Na5Fe3F14 (P21/c): theory against experiment

Volume
- experiment: 12.89 Å³/atom (293 K, diffraction)
- calculated, r2SCAN+U: 12.67 Å³/atom